First-principles data

According to EAM (force field), Mg2NiAu (Fm-3m) has a lowest zone-center optical phonon frequency (negative if imaginary) of 107.0 cm⁻¹.
At the DD-PBE0 level, SrLi₂Br₄ (C2/m, No. 12) shows a calculated energy gap of 7.41 eV.
At the GGA-PBEsol level, ZrMo2O8 (Pmn21) shows a static dielectric constant of 12.4.
At the GFN1-xTB (tight binding) level, TiW₂S₅Te (Cm, No. 8) (remark: doubtful: the gap is so narrow that the bands may be crossed or inverted) shows a calculated energy gap of 0.06 eV.
According to HSE, NiPdAg2O4 (P2/m) (+2% biaxial strain in the (001) plane, other dimensions held) has a calculated energy gap of 1.06 eV.
According to GGA-PBEsol, InAgAuCu (P4₂/mmc, No. 131) has a formation energy per atom of -0.06 eV per atom.
According to HSE, Mn2AgAl3 (P4/mmm) (remark: doubtful) has an average volume per atom of 15.5 Å3/atom.
According to optPBE-vdW, ZrSe₅ (Cmcm, No. 63) (-1.6% uniaxial strain along [001]) has a total energy per atom referenced to zero strain of 1.528 meV atom⁻¹ and a uniaxial stress (tension positive) of -1.090 GPa.
At the PET-OMat-S (machine-learned potential) level, Mg₂KRbAs₂ (P4mm, No. 99) shows an elastic stiffness coefficient c44 of 11.98 GPa, a Poisson's ratio (Voigt–Reuss–Hill average) of 0.221, a speed of sound (longitudinal, polycrystalline) of 3.787 km/s, a polycrystalline transverse sound velocity of 2.266 km/s and a Debye temperature ΘD from the average sound velocity of 244.0 K.
At the HSE level, NiTaSi (F4̄3m, No. 216) (at 10 GPa) (remark: without LO-TO splitting) shows a maximum zone-center phonon frequency (no LO-TO splitting) of 339 cm⁻¹.
At the DFT-LDA level, cesium pentafluoroaluminate (P4/mmm, No. 123) (remark: without LO-TO splitting) shows a maximum zone-center phonon frequency (no LO-TO splitting) of 638 cm⁻¹.
At the r²SCAN level, SnRhAgS₄ (Imma, No. 74) shows a harmonic average of the effective mass of holes over crystal directions of 0.779 m₀.
At the AM05 level, CoMnB (Ima2, No. 46) shows a net spin moment of 0.73 μB per atom.
At the r²SCAN level, ZnPb₃Se₃Te (R3m, No. 160) shows a formation energy per atom of -0.54 eV per atom.
At the BEEF-vdW level, V₂Nb₂TaN₅ (P3m1, No. 156) shows an average volume per atom of 10.1 Å3/atom.
At the HISS level, CdLi₂SiSeSTe₂ (Cm, No. 8) (remark: doubtful: it includes the strain energy of another functional's geometry) shows an alloy formation enthalpy from the Fmm2 parent compounds Li₂CdSiSe₂Te₂ and Li₂CdSiS₂Te₂ of -1.330 meV atom⁻¹.
At the HSE level, Cu₃Ba₂ (R3̄m, No. 166) shows a formation energy per atom of 0.02 eV per atom.
According to GGA-PBEsol, cubic double perovskite barium magnesium tungstate has an average volume per atom of 13.1 Å3/atom. As measured, Ba2MgWO6 (Fm-3m) has a volume of 13.35 Å³/atom (diffraction).
According to HSE, HfZnAg₂Te₄ (I4̄2m, No. 121) has an electron effective mass m* of 0.51 m₀.
According to DSH, Ta₂SrK₂O₇ (I4/mmm, No. 139) has a calculated energy gap of 5.11 eV. In experiments on it, the optical gap is 3.8 eV (roughly, at an unstated temperature, by diffuse reflectance, on a powder).
At the r²SCAN level, ordered PbS₀.₆Se₀.₄ (R3̄m, No. 166) (-4.5% uniaxial strain along [0001], other dimensions held) (remark: without LO-TO splitting) shows a maximum zone-center phonon frequency (no LO-TO splitting) of 239 cm⁻¹.
According to HSE, InIr₂Sc₃ (P4/mmm, No. 123) has a calculated energy gap of 0.00 eV.
According to r²SCAN, InNb (P2₁/m, No. 11) has an a of 2.984 Å, a unit cell dimension b of 4.873 Å, a lattice constant c of 5.415 Å, a crystallographic density Dx of 8.789 g/cm³, a mean nearest-neighbour distance of 2.832 Å and a lattice parameter β (conventional cell) of 94.61 deg.
At the DFT-LDA level, WSi₅C₆ (C222, No. 21) (remark: doubtful: it includes the strain energy of another functional's geometry) shows a formation energy per atom of 0.11 eV per atom.
At the GGA-PBEsol level, monoclinic gallium oxide (+2.4% biaxial strain in the (100) plane) shows an average volume per atom of 10.7 Å3/atom. As measured, unstrained Ga2O3 (C2/m) has a volume of 10.44 Å³/atom (273 K, diffraction).
According to SevenNet-l3i5 (machine-learned potential), SnCaO₂S (P4mm, No. 99) has a formation energy per atom of -1.84 eV per atom.
At the WC level, PdFe₄Hf (F4̄3m, No. 216) shows a net spin moment of 1.35 μB per atom.
According to GGA-PBEsol, Ga3AlP2As2 (P3m1) (+2.4% uniaxial strain along [1-100]) has an average volume per atom of 21.7 Å3/atom.
At the r²SCAN level, WSc₅YO₁₂ (P1, No. 1) shows an average volume per atom of 11.7 Å3/atom.
According to MACE-MPA-0 (machine-learned potential), Ti4PAsBiSb (P2/m) (-3% biaxial strain in the (001) plane) has a lowest zone-center optical phonon frequency (negative if imaginary) of 62.65 cm⁻¹.
At the GGA-PBEsol level, Cs3RbPb4I12 (Pm) shows a speed of sound (longitudinal, polycrystalline) of 2.004 km/s, a polycrystalline transverse sound velocity of 1.083 km/s and a Debye temperature ΘD from the average sound velocity of 102.5 K.
At the PET-OMAD-S (machine-learned potential) level, Si₃C (P3̄m1, No. 164) shows a formation energy per atom of 0.25 eV per atom.